Simulation summary

Compound, Symmetry, Case, Theory, Remark, Result, experimental value
Si4C3Ge, P63mc, -1.5% uniaxial strain along [0001], GGA-PBEsol, -, "elastic strain energy 3.696 meV atom⁻¹; σ (uniaxial, tension positive) -6.214 GPa", -
WTaN₂, Cm, -, MACE-MPA-0 (machine-learned potential), doubtful: it relaxed to a cell whose proportions differ from the given one's by over 8%, atomic volume 12.1 A^3/atom, -
Mo₂WNbS₈, Pmm2, under uniaxial strain of -3% in the [010] direction, vdW-DF-C09, -, electronic density of states near the Fermi level (within about 0.4 eV) 0.238 states/eV per atom, -
BaHgF4, R-3m, -, rev-vdW-DF2, doubtful: it includes the strain energy of another functional's geometry, formation energy from the elements -2.69 eV atom⁻¹, -
rock-salt PbSe, Fm-3m, -, HSEsol, -, theoretical bandgap energy 0.61 eV, "band gap 0.26 eV (rocksalt, direct)"
CuAu-I Ga₀.₅Al₀.₅As, -, -, MACE-MPA-0 (machine-learned potential), -, energy relative to the R3m ordering -0.644 meV atom⁻¹, -
alpha-SnO, P4/nmm, -3% biaxial strain in the (001) plane, LDA, -, electronic density of states near the Fermi level (within about 0.2 eV) 0.071 states/eV per atom; elastic strain energy 17.19 meV atom⁻¹; average of the two in-plane principal stresses (tension taken as positive) -5.934 GPa, -
AuO₂, Cmcm, -, GGA-PBEsol, doubtful: it includes the strain energy of another functional's geometry, formation energy from the elements 0.20 eV atom⁻¹, -
Cd₂Au₃, P3̄m1, -, SevenNet-0 (machine-learned potential), -, formation energy from the elements -0.14 eV atom⁻¹, -
Co₂LaB₂, I4/mmm, "under biaxial strain of +1.6% in the (001) plane, other dimensions fixed", r²SCAN, -, mean NN distance 2.217 angstrom; shortest La nearest-neighbour distance 3.114 angstrom; maximum first-shell La–neighbour separation r_max 3.640 angstrom, -
rock-salt ZrN, Fm3̄m, under uniaxial strain of +2.25% in the [001] direction, GGA-PBEsol, without LO-TO splitting, maximum zone-center phonon frequency (no LO-TO splitting) 508 cm^-1, -
Mg2SnS4, Pnma, +2.4% uniaxial strain along [010], GGA-PBE, -, length of lattice vector a 12.98 angstrom; b-axis lattice constant 7.777 angstrom; lattice parameter c 6.249 angstrom; mass per unit volume 3.111 g/cm³; mean NN distance 2.458 angstrom; shortest Sn nearest-neighbour distance 2.391 angstrom, "Mg2SnS4 (Pnma): a = 12.967, b = 7.511, c = 6.226 Å (single crystal, 296 K, single-crystal X-ray diffraction, on the paper's own axes); unstrained Mg2SnS4 (orthorhombic, Pnma): density 3.237 g/cm³ (single crystal, calculated from X-ray cell)"
ordered GaAs₀.₇₅P₀.₂₅, P4̄3m, -, CHGNet 0.3.0 (machine-learned potential), -, Voigt–Reuss–Hill shear modulus 8.77 GPa; E_VRH 24.93 GPa; elastic stiffness coefficient c11 61.21 GPa; elastic stiffness coefficient c12 47.92 GPa; elastic stiffness coefficient c44 10.57 GPa; polycrystalline Poisson's ratio ν (Hill average) 0.421, -
AlYO₃, I4/mcm, -, PBEsol+D3(BJ)-ATM, -, atomic volume 9.8 A^3/atom, AlYO3 (P63/mmc): volume 12.34 Å³/atom (diffraction)
GaCoSr, Pbcm, -, GGA-PBE, -, formation energy from the elements -0.10 eV atom⁻¹, -
In5AlP5As, P3m1, -, PBE+D4, -, theoretical lowest direct bandgap 0.538 eV, -
ScHfSi, P63/mmc, -, MACE-MPA-0 (machine-learned potential), -, formation energy from the elements -0.47 eV atom⁻¹, -
NbBiAlLiO₆, Pm, -, GGA-PBEsol, -, atomic volume 11.8 A^3/atom, -
RuIrCo, P3m1, -, GGA-PBEsol, -, formation energy from the elements 0.09 eV atom⁻¹, -
NbLiO₃, C2/m, -, GGA-PBEsol, -, length of lattice vector a 5.026 angstrom; b-axis lattice constant 9.624 angstrom; lattice parameter c 5.047 angstrom; mass per unit volume 4.110 g/cm³; mean NN distance 1.968 angstrom; cell angle beta (conventional cell) 101.8 °, NbLiO3 (R3c): density 4.63 g/cm³ (single crystal)
ordered MgSe₀.₇₅S₀.₂₅, Pm3̄m, -, rev-vdW-DF2, -, atomic volume 19.7 A^3/atom, -
ScYAl2O6, P-3m1, -, GGA-PBE, -, formation energy from the elements -3.25 eV atom⁻¹, -
ordered Zr₀.₂₅Ti₀.₇₅Si, Pmmm, -, WC, -, atomic volume 15.2 A^3/atom, -
ordered Hf₀.₅Zr₀.₅O₂, Pmmn, "under biaxial strain of +1.6% in the (001) plane, other dimensions fixed", LDA, -, theoretical bandgap energy 3.86 eV, -